Calculated properties

BaTaNb2O6 (Amm2), neutral Nb vacancy, 30-atom cell, from the pure elements by MACE-MPA-0 (machine-learned potential) => formation energy -2.47 eV
monoclinic GeSi2C2Sn (No. 8) by DFT-PBEsol => density of states within about 0.2 eV of the Fermi level 0.109 states/eV per atom
monoclinic GeSiP2 (No. 8) by DFT (LDA) (remark: doubtful: the gap is so narrow that the bands may be inverted) => electron effective mass 0.31 electron masses
KSrCO3F (P-6m2), (11-20) surface, 7.8 Å film by DFT-PBE => electron affinity 1.84 eV
zinc blende BP (No. 216) by HSE06@PBE => computed smallest direct gap 4.296 eV; vs experiment: BP (F-43m): smallest direct gap 4.25 eV (film, photo- and electroreflectance)
hexagonal Mg3ZnS4 (No. 187) by HSEsol => computed widest gap near the Fermi level 2.698 eV, computed gap between filled and empty levels 2.698 eV
alpha-TeO2 (P41212), neutral O interstitial, 24-atom cell, O-rich by DFT-PBE (remark: doubtful) => formation energy 1.33 eV
monoclinic MgZn3O4 (No. 8) by HSE06@PBE => computed band gap 3.07 eV; vs experiment: Mg0.25Zn0.75O (alloy, wurtzite, P63mc): band gap 3.8 eV (film, 300 K, optical absorption)
trigonal TaMo3S4Se4 (No. 156), neutral Mo on the Se site (MoSe) (site 2 of 4), 36-atom supercell, referenced to the pure elements by PET-OMat-S (machine-learned potential) (remark: doubtful: it includes the strain energy of another functional's geometry) => formation energy 4.20 eV
rhombohedral SnSiGe2 (No. 160) by PET-OMAD-S (machine-learned potential) => volume 24.7 Å³ per atom
rhombohedral CrGaO3 (No. 161) by LAK => largest spin moment on one atom 2.898 μB
tetragonal NbP(110) surface (No. 109), slab thickness = 3.5 Å by DFT-HSE06 => work function 4.24 eV
monoclinic Ge4Si3C (No. 6), Sb atom occupying a Ge lattice site (SbGe) (site 2 of 4), doped with 6.25% antimony by GFN1-xTB (tight binding) (remark: doubtful: it relaxed to a cell whose proportions differ from the given one's by over 8%) => density of states within about 0.4 eV of the Fermi level 0.479 states/eV per atom
Ti, (11-20) slab, ca. 7 Å thick, outermost titanium exchanged for aluminum by optB86b-vdW => density of states within about 0.2 eV of the Fermi level 0.919 states/eV per atom
AgCd (R-3m) by DFT-PBEsol => lattice constant a 4.681 Å, lattice constant c 5.753 Å, density 10.05 g/cm³, mean distance to the nearest neighbour 2.868 Å, mean distance from Cd to its 8 nearest neighbours 2.870 Å
WC-type NbN(11-20) surface, slab thickness = 10.3 Å by SevenNet-0 (machine-learned potential) => surface energy 2.09 J/m²
L11 NiCu(11-20) surface (No. 166), slab thickness = 4.9 Å by DFT-PBEsol => work function 4.55 eV
hexagonal LaCeBr6 (No. 174), S atom occupying a Br lattice site (SBr) (next to 8 Br, 1 Ce and 2 La), doped with 16.7% sulfur by DFT-PBEsol => net spin moment of the cell 0.000 μB, largest spin moment on one atom 0.000 μB
monoclinic Cd4Zn3HgSe8 (No. 8) by DFT-PBE => hole mass (harmonic mean over directions) 0.129 m_e, energy of mixing from CdHgSe2 and CdZnSe2 in the Pmn21 structure 4.227 meV/atom
cubic ZrNF(110) surface (No. 216), slab thickness = 5.5 Å by AM05 => electron affinity 2.16 eV
B33 ZrNi(001) surface, slab thickness = 8.0 Å by DFT-r2SCAN (remark: doubtful: it includes the strain energy of another functional's geometry) => surface energy 2.05 J/m²
monoclinic Sc3InAlN5 (No. 8) by DFT-PBEsol (remark: without LO-TO splitting) => highest zone-center phonon 598 cm⁻¹
orthorhombic TiSiO4(010) surface (No. 65), slab thickness = 6.2 Å by DFT-PBE (remark: doubtful: it includes the strain energy of another functional's geometry) => surface energy 0.63 J/m²
TaNbN2 (Imm2) by PET-MAD-S 1.6 (machine-learned potential) => shear modulus (Hill average) 214.6 GPa, Young's modulus (Hill average) 509.9 GPa